Simulation summary

When AlN (P63mc) is measured, the density is 3.255 g/cm³. According to DFT (PBE), layered hexagonal AlN in No. 194 has an a-axis lattice constant of 3.312 angstrom, a c-axis lattice parameter of 4.187 angstrom, a D_calc of 3.422 g/cm3, a mean nearest-neighbour distance of 1.912 angstrom and a min. internuclear distance of 1.912 angstrom.
According to DFT (PBE), the (11-20) surface plane of ordered Rb0.5K0.5Cl in No. 166 (4.5 Å film) (remark: doubtful: it includes the strain energy of another functional's geometry) has a surface formation energy of 0.30 J m⁻².
According to DFT (PBE), P substituting for Si (site 3 of 4) in SnSi7 in P-4m2 (1 in 28) has a calculated energy of the lowest unoccupied state relative to the highest occupied state of 0.000 eV.
At the DFT (PBEsol) level, C54 TiGe2 in Fddd shows a density of electronic states g(E) within roughly 0.4 eV on either side of the Fermi level of 0.387 states/eV per atom.
As measured, Nb3Sb (Pm-3n) has a Debye temperature of 345 K (by calorimetry). According to DFT (PBEsol), A15 Nb3Sb has a polycrystalline Poisson's ratio ν (Hill average) of 0.294, a longitudinal acoustic velocity (polycrystalline average) of 5.753 km s⁻¹, a speed of sound (shear waves, polycrystal) of 3.105 km s⁻¹ and an elastic-constant Debye temperature TD of 394.0 K.
At the DFT (PBE) level, Y4P3S in No. 221 shows a ΔEf of -1.81 eV atom⁻¹.
At the DFT-LDA level, Ru4Cu3Al3 in No. 12 shows a density of electronic states g(E) within roughly 0.2 eV on either side of the Fermi level of 0.792 states/eV per atom.
At the rev-vdW-DF2 level, InGaS2 in R3m (remark: doubtful: it includes the strain energy of another functional's geometry) shows a ΔEf of -0.64 eV atom⁻¹.
According to PET-OMat-S (machine-learned potential), Hf4PtCd in No. 12 has a mean atomic volume of 20.6 Å3/atom.
At the DFT-LDA level, a neutral C-on-N antisite in Zr2CN in P4/nmm (32-atom cell, from the pure elements) (remark: doubtful: it includes the strain energy of another functional's geometry) shows an E_f of 2.50 eV.
According to PBE+D3(BJ), a sheet of In4TeSeS2 in Cm (2 layers) has a cleaving energy of 0.29 J m⁻².
At the PBEsol+D3(BJ) level, a neutral Cd-on-Sn antisite in stannite Cu2CdSnSe4 in I-42m (32-atom cell, from the pure elements) (remark: doubtful: it includes the strain energy of another functional's geometry) shows an E_f of 0.68 eV.